Ba3InO5 in I4/mcm; MACE-MPA-0 (machine-learned potential); volume per atom: 19.2 A^3/atom
AgCuZnPbSe4 in I-4; DFT-LDA; bulk modulus B: 64 GPa
Pt (platinum) in Fm-3m, biaxial ε∥ = -0.5%, (110) plane; r2SCAN meta-GGA; volume per atom: 15.2 A^3/atom; vs experiment: unstrained Pt (Fm-3m): volume = 15.08 Å³/atom (diffraction)
Sc2SiTe in R-3m; PET-OMat-S (machine-learned potential); formation energy per atom: -0.94 eV/atom
NaAgHgSiTe4 in I-4; DFT-LDA; calculated E_gap: 0.52 eV
BaAg2O2 in I41/amd; PET-OMat-S (machine-learned potential); volume per atom: 19.3 A^3/atom
Li2In2Se3Te in C2; PET-MAD-S 1.6 (machine-learned potential); volume per atom: 27.9 A^3/atom
ZrPdGe in P-62m; MACE-MPA-0 (machine-learned potential); formation energy per atom: -0.87 eV/atom